{"formula": "VSnH", "sg": "P6̄m2, hexagonal", "xc": "DFT (PBEsol)", "remark": "without LO-TO splitting", "highest zone-center phonon [cm⁻¹]": 1173}
{"formula": "GeBi₂Te₄", "sg": "R3m, rhombohedral", "xc": "DFT-LDA", "remark": "without LO-TO splitting", "highest zone-center phonon [cm⁻¹]": 171, "measured": "GeBi2Te4 (R-3m): highest zone-centre phonon = 159.8 cm⁻¹ (single crystal, 4 K, Raman scattering)"}